Simulation summary

compound; symmetry; method; volume [Å3/atom]; lab value
Au1 In2 La1 Si1; Imm2, No. 44; r²SCAN; 23; -
4H-Ge; -; LDA; 23; Ge (Fd-3m): volume = 22.63 Å³/atom (diffraction)
C4 Hf2 Nb1 Ta1; P2/m, No. 10; vdW-DF2; 13; -
Mg2B; P-3m1; PET-OMat-S (machine-learned potential); 16; -
Ti2NbAu; Fm-3m; HISS+SOC; 16; -
Cr1 Ir1 Ru5 Ti1; Amm2, No. 38; PET-OMat-S (machine-learned potential); 14; -
Ag2 S2 Si1 Te2 Zn1; Fmm2, No. 42; r²SCAN-L; 25; -
Se2 Ti1; Pbcn, No. 60; PET-OMAD-S (machine-learned potential); 21; Se2 Ti1 (P-3m1): volume = 21.80 Å³/atom (diffraction)